tetradymite (Bi2Te2S) by r2SCAN+D4 -> r2SCAN phonon thermal conductivity in the a direction at 300 K from Boltzmann transport theory 2.57 W m-1 K-1, lattice thermal cond. κ_latt ∥ b (T = 300 K, r2SCAN, Boltzmann eq.) 2.57 W m-1 K-1, c-axis lattice thermal conductivity at 300 K from the Boltzmann transport equation with r2SCAN 0.70 W m-1 K-1, four-phonon scattering fraction for heat-carrying modes at 300 K from the Boltzmann transport equation with r2SCAN 11.0 %, Λ_50 at 300 K (phonon BTE, r2SCAN) 38.2 nm, isotropic average of the lattice thermal conductivity tensor at 300 K without isotopic disorder (phonon Boltzmann equation, r2SCAN meta-GGA) 1.95 W m-1 K-1
CaSb2Te4 (R-3m) by r2SCAN+rVV10 -> r2SCAN phonon thermal conductivity in the a direction at 300 K from Boltzmann transport theory 2.69 W m-1 K-1, lattice thermal cond. κ_latt ∥ b (T = 300 K, r2SCAN, Boltzmann eq.) 2.69 W m-1 K-1, c-axis lattice thermal conductivity at 300 K from the Boltzmann transport equation with r2SCAN 0.90 W m-1 K-1, Λ_50 at 300 K (phonon BTE, r2SCAN) 19.5 nm, isotropic average of the lattice thermal conductivity tensor at 300 K without isotopic disorder (phonon Boltzmann equation, r2SCAN meta-GGA) 2.11 W m-1 K-1, four-phonon scattering fraction for heat-carrying modes at 300 K from the Boltzmann transport equation with r2SCAN 10.0 %
Ga2Ge2Se5 (Pna21) by r2SCAN -> r2SCAN phonon thermal conductivity in the a direction at 300 K from Boltzmann transport theory 2.58 W m-1 K-1, lattice thermal cond. κ_latt ∥ b (T = 300 K, r2SCAN, Boltzmann eq.) 2.09 W m-1 K-1, c-axis lattice thermal conductivity at 300 K from the Boltzmann transport equation with r2SCAN 1.53 W m-1 K-1, Λ_50 at 300 K (phonon BTE, r2SCAN) 63.5 nm, isotropic average of the lattice thermal conductivity tensor at 300 K without isotopic disorder (phonon Boltzmann equation, r2SCAN meta-GGA) 2.11 W m-1 K-1, four-phonon scattering fraction for heat-carrying modes at 300 K from the Boltzmann transport equation with r2SCAN 6.5 %
vacancy-ordered double perovskite rubidium hexachloroplatinate (No. 225) by r2SCAN -> r2SCAN phonon thermal conductivity in the a direction at 300 K from Boltzmann transport theory 0.56 W m-1 K-1, lattice thermal cond. κ_latt ∥ b (T = 300 K, r2SCAN, Boltzmann eq.) 0.56 W m-1 K-1, c-axis lattice thermal conductivity at 300 K from the Boltzmann transport equation with r2SCAN 0.56 W m-1 K-1, Λ_50 at 300 K (phonon BTE, r2SCAN) 7.5 nm, isotropic average of the lattice thermal conductivity tensor at 300 K without isotopic disorder (phonon Boltzmann equation, r2SCAN meta-GGA) 0.57 W m-1 K-1, four-phonon scattering fraction for heat-carrying modes at 300 K from the Boltzmann transport equation with r2SCAN 37.7 %
Mg6GeO8 (No. 225) by r2SCAN -> r2SCAN phonon thermal conductivity in the a direction at 300 K from Boltzmann transport theory 14.85 W m-1 K-1, lattice thermal cond. κ_latt ∥ b (T = 300 K, r2SCAN, Boltzmann eq.) 14.85 W m-1 K-1, c-axis lattice thermal conductivity at 300 K from the Boltzmann transport equation with r2SCAN 14.85 W m-1 K-1, Λ_50 at 300 K (phonon BTE, r2SCAN) 53.5 nm, isotropic average of the lattice thermal conductivity tensor at 300 K without isotopic disorder (phonon Boltzmann equation, r2SCAN meta-GGA) 15.37 W m-1 K-1, four-phonon scattering fraction for heat-carrying modes at 300 K from the Boltzmann transport equation with r2SCAN 3.2 %
CsTe2O6 (No. 166) by r2SCAN -> r2SCAN phonon thermal conductivity in the a direction at 300 K from Boltzmann transport theory 2.45 W m-1 K-1, lattice thermal cond. κ_latt ∥ b (T = 300 K, r2SCAN, Boltzmann eq.) 2.45 W m-1 K-1, c-axis lattice thermal conductivity at 300 K from the Boltzmann transport equation with r2SCAN 2.54 W m-1 K-1, Λ_50 at 300 K (phonon BTE, r2SCAN) 10.0 nm, isotropic average of the lattice thermal conductivity tensor at 300 K without isotopic disorder (phonon Boltzmann equation, r2SCAN meta-GGA) 2.49 W m-1 K-1, four-phonon scattering fraction for heat-carrying modes at 300 K from the Boltzmann transport equation with r2SCAN 12.4 %
CuZnAuSiTe4 (No. 82) by r2SCAN+rVV10 -> r2SCAN phonon thermal conductivity in the a direction at 300 K from Boltzmann transport theory 1.17 W m-1 K-1, lattice thermal cond. κ_latt ∥ b (T = 300 K, r2SCAN, Boltzmann eq.) 1.17 W m-1 K-1, c-axis lattice thermal conductivity at 300 K from the Boltzmann transport equation with r2SCAN 0.82 W m-1 K-1, Λ_50 at 300 K (phonon BTE, r2SCAN) 11.6 nm, isotropic average of the lattice thermal conductivity tensor at 300 K without isotopic disorder (phonon Boltzmann equation, r2SCAN meta-GGA) 1.07 W m-1 K-1, four-phonon scattering fraction for heat-carrying modes at 300 K from the Boltzmann transport equation with r2SCAN 20.9 %
BiSiTe3 (No. 162) by r2SCAN+rVV10 -> r2SCAN phonon thermal conductivity in the a direction at 300 K from Boltzmann transport theory 2.96 W m-1 K-1, lattice thermal cond. κ_latt ∥ b (T = 300 K, r2SCAN, Boltzmann eq.) 2.96 W m-1 K-1, c-axis lattice thermal conductivity at 300 K from the Boltzmann transport equation with r2SCAN 0.94 W m-1 K-1, Λ_50 at 300 K (phonon BTE, r2SCAN) 56.9 nm, isotropic average of the lattice thermal conductivity tensor at 300 K without isotopic disorder (phonon Boltzmann equation, r2SCAN meta-GGA) 2.30 W m-1 K-1, four-phonon scattering fraction for heat-carrying modes at 300 K from the Boltzmann transport equation with r2SCAN 8.1 % [experimental value: BiSiTe3 (R-3): thermal conductivity 1.01 W/(m K) (polycrystal, 310 K, less the electrons' part), thermal conductivity 0.84 W/(m K) (single crystal, 320 K, less the electrons' part)]
CuInSeS (No. 24) by r2SCAN+rVV10 -> r2SCAN phonon thermal conductivity in the a direction at 300 K from Boltzmann transport theory 7.03 W m-1 K-1, lattice thermal cond. κ_latt ∥ b (T = 300 K, r2SCAN, Boltzmann eq.) 6.86 W m-1 K-1, c-axis lattice thermal conductivity at 300 K from the Boltzmann transport equation with r2SCAN 6.46 W m-1 K-1, Λ_50 at 300 K (phonon BTE, r2SCAN) 199.5 nm, isotropic average of the lattice thermal conductivity tensor at 300 K without isotopic disorder (phonon Boltzmann equation, r2SCAN meta-GGA) 6.83 W m-1 K-1, four-phonon scattering fraction for heat-carrying modes at 300 K from the Boltzmann transport equation with r2SCAN 18.7 %
MgSeO3 (magnesium selenite) (No. 148) by r2SCAN -> r2SCAN phonon thermal conductivity in the a direction at 300 K from Boltzmann transport theory 2.46 W m-1 K-1, lattice thermal cond. κ_latt ∥ b (T = 300 K, r2SCAN, Boltzmann eq.) 2.46 W m-1 K-1, c-axis lattice thermal conductivity at 300 K from the Boltzmann transport equation with r2SCAN 3.18 W m-1 K-1, Λ_50 at 300 K (phonon BTE, r2SCAN) 32.2 nm, isotropic average of the lattice thermal conductivity tensor at 300 K without isotopic disorder (phonon Boltzmann equation, r2SCAN meta-GGA) 2.71 W m-1 K-1, four-phonon scattering fraction for heat-carrying modes at 300 K from the Boltzmann transport equation with r2SCAN 6.1 %
BaLa2ZnO5 (I4/mcm) by r2SCAN -> r2SCAN phonon thermal conductivity in the a direction at 300 K from Boltzmann transport theory 2.38 W m-1 K-1, lattice thermal cond. κ_latt ∥ b (T = 300 K, r2SCAN, Boltzmann eq.) 2.38 W m-1 K-1, c-axis lattice thermal conductivity at 300 K from the Boltzmann transport equation with r2SCAN 2.77 W m-1 K-1, Λ_50 at 300 K (phonon BTE, r2SCAN) 15.2 nm, isotropic average of the lattice thermal conductivity tensor at 300 K without isotopic disorder (phonon Boltzmann equation, r2SCAN meta-GGA) 2.51 W m-1 K-1, four-phonon scattering fraction for heat-carrying modes at 300 K from the Boltzmann transport equation with r2SCAN 11.1 %
Cd4MnTe5 (No. 82) by r2SCAN (remark: without scattering by spins) -> r2SCAN phonon thermal conductivity in the a direction at 300 K from Boltzmann transport theory 5.04 W m-1 K-1, lattice thermal cond. κ_latt ∥ b (T = 300 K, r2SCAN, Boltzmann eq.) 5.04 W m-1 K-1, c-axis lattice thermal conductivity at 300 K from the Boltzmann transport equation with r2SCAN 4.73 W m-1 K-1, isotropic average of the lattice thermal conductivity tensor at 300 K without isotopic disorder (phonon Boltzmann equation, r2SCAN meta-GGA) 4.99 W m-1 K-1, phonon thermal conductivity κ_ph in the direction where it is highest, from the Boltzmann equation with r2SCAN at 300 K 5.04 W m-1 K-1